{"compound": "Nb2CrCN2", "space_group": "Immm", "system": "(010)-plane biaxial strain: +3%", "method": "HSE06", "cell volume per atom [Å³/atom]": 11}
{"compound": "Rb2Cd2F4BrCl", "space_group": "I4mm", "method": "LDA", "cell volume per atom [Å³/atom]": 22}
{"compound": "CuCaBaGe", "space_group": "R3m", "method": "r2SCAN+rVV10", "N(E) within ~0.2 eV of EF [states/eV per atom]": 0.747, "avg. Fermi velocity vF [10⁵ m/s]": 3.043}
{"compound": "PtMoZr2", "space_group": "Fm-3m", "method": "LDA", "cell volume per atom [Å³/atom]": 17}
{"compound": "Ag2Na4PSb", "space_group": "Amm2", "method": "PET-OMat-S (machine-learned potential)", "cell volume per atom [Å³/atom]": 25}
{"compound": "Zn3Pt2Sr", "space_group": "P6/mmm", "method": "PBEsol", "ΔEf [eV per atom]": -0.6}
{"compound": "B4PAsSb2", "space_group": "Amm2", "system": "-1.5% biaxial strain in the (010) plane", "method": "HSE06", "calculated direct band gap [eV]": 1.126}
{"compound": "Ga2AlAg3O6", "space_group": "C2/m", "system": "uniaxially strained by +2% along [001]", "method": "MS1", "cell volume per atom [Å³/atom]": 12}
{"compound": "TiNb2TaC4", "space_group": "P3m1", "method": "WC", "remark": "doubtful: it includes the strain energy of another functional's geometry", "ΔEf [eV per atom]": -0.2}
{"compound": "Mo3TaZr2", "space_group": "P2/m", "method": "SevenNet-0 (machine-learned potential)", "cell volume per atom [Å³/atom]": 18}
{"compound": "ferroselite (FeSe2)", "observed": "band gap 0.9 eV", "method": "GLLB-SC", "calculated band gap [eV]": 0.8}
{"compound": "PtCo", "space_group": "Pmma", "observed": "PtCo (P4/mmm): ordered moment 1.7 μB (powder, for Co, neutron diffraction)", "method": "OFR2", "remark": "not the ground state", "N(E) within ~0.4 eV of EF [states/eV per atom]": 1.114, "maximum spin magnetic moment on a single atom [Bohr magnetons]": 1.999}
{"compound": "VPd2Pt", "space_group": "P4/mmm", "method": "HISS", "cell volume per atom [Å³/atom]": 15}
{"compound": "MoHf2", "space_group": "Cmcm", "method": "HSE06", "cell volume per atom [Å³/atom]": 20}
{"compound": "Zn2SiGeN4", "space_group": "Pc", "method": "PET-MAD-S 1.6 (machine-learned potential)", "ΔEf [eV per atom]": -0.7}
{"compound": "Zn2Mg2S3Te", "space_group": "Amm2", "method": "MS-PBEl", "average electron effective mass [m_0]": 0.22}